Simulation summary

[DFT (PBEsol)] Y6SnGeC2 in Fm-3m: compression modulus = 89 GPa
[DFT (LDA)] MgZrIrAl in F4̄3m, cubic: compression modulus = 158 GPa
[PET-OMat-S+D3(BJ) (machine-learned potential)] AsSb₃Se₄Te₂ in Pm, monoclinic: compression modulus = 35 GPa
[DFT (PBEsol)] Mo₂WH₃ in Cmcm, orthorhombic: compression modulus = 291 GPa
[DFT (PBEsol)] VPd₂Au in Fmmm, orthorhombic: compression modulus = 198 GPa
[LC-ωPBE] Li₂Pb₂S₃ in C2/m, monoclinic: compression modulus = 30 GPa
[DFT (PBEsol)] LaLu₂Y₃Bi₆ in C2/m, monoclinic: compression modulus = 58 GPa
[MACE-MPA-0 (machine-learned potential)] YInO3 in Pnma: compression modulus = 147 GPa
[DFT (PBEsol)] YSbS₃ in P2₁/m, monoclinic: compression modulus = 64 GPa
[DFT (PBEsol)] ordered Mg₀.₅Zn₀.₅Se₀.₇₅Te₀.₂₅ in Pm, monoclinic: compression modulus = 51 GPa
[DFT (LDA)] In₂BiSe in R3̄m, rhombohedral: compression modulus = 58 GPa
[DFT (PBEsol)] ordered Ta₀.₇₅Nb₀.₂₅ in Fm3̄m, cubic: compression modulus = 202 GPa
[PET-MAD-S 1.6 (machine-learned potential)] ordered AlP₀.₆As₀.₂Sb₀.₂ in R3m, rhombohedral: compression modulus = 70 GPa
[PET-OMat-S (machine-learned potential)] RbCsMgCl₄ in I4mm, tetragonal: compression modulus = 18 GPa
[DFT (PBEsol)] SrMgYWO₆ in Cm, monoclinic: compression modulus = 153 GPa
[PET-OMAD-S (machine-learned potential)] fluorite-type Al₂Cu in Fm3̄m, cubic: compression modulus = 99 GPa; vs measured: Al2Cu (I4/mcm): bulk modulus 113.4 GPa (4.2 K, ultrasonic pulse-echo)
[DFT (PBEsol)] LaYInGa in P4mm, tetragonal: compression modulus = 62 GPa
[PET-MAD-S 1.6 (machine-learned potential)] SrInGa in P3m1, trigonal (remark: doubtful: it relaxed to a cell whose proportions differ from the given one's by over 8%): compression modulus = 40 GPa
[MACE-MPA-0 (machine-learned potential)] ordered GaP₀.₈Sb₀.₂ in Cm, monoclinic: compression modulus = 71 GPa
[MACE-MPA-0 (machine-learned potential)] Sr₂BiNbO₆ in R3̄, rhombohedral: compression modulus = 120 GPa
[SevenNet-0 (machine-learned potential)] BaZn₂GeAl in I4mm, tetragonal (remark: doubtful: it relaxed to a cell whose proportions differ from the given one's by over 8%): compression modulus = 43 GPa
[DFT (PBEsol)] ordered K₀.₅Rb₀.₅IBr₀.₅Cl₀.₅ in P1, triclinic: compression modulus = 11 GPa
[DFT (PBEsol)] HfAuCu₄ in F4̄3m, cubic: compression modulus = 178 GPa
[DFT (PBEsol)] In₃BSbAs₃ in R3m, rhombohedral: compression modulus = 61 GPa
[MACE-MPA-0 (machine-learned potential)] GeAl₂ZrO₆ in P3̄m1, trigonal (remark: doubtful: it relaxed to a cell whose proportions differ from the given one's by over 8%): compression modulus = 159 GPa
[DFT (PBEsol)] BaLa₂Zn₃ in P4/mmm, tetragonal: compression modulus = 41 GPa
[hybrid DFT (HSE06)] Zr3TaV4Ge4 in I4mm: compression modulus = 175 GPa
[PET-OMat-S (machine-learned potential)] CuHf₂P₃ in P4̄m2, tetragonal: compression modulus = 122 GPa
[DFT (PBEsol)] Ga₂B₂N₂SbAs in Cm, monoclinic: compression modulus = 125 GPa
[DFT (PBEsol)] Al₄SnSb in P4/mmm, tetragonal: compression modulus = 59 GPa
[DFT (PBEsol)] YSc₃Ag₄ in Im3̄m, cubic: compression modulus = 86 GPa
[MACE-MPA-0 (machine-learned potential)] Ba₄PtP in P2/m, monoclinic: compression modulus = 10 GPa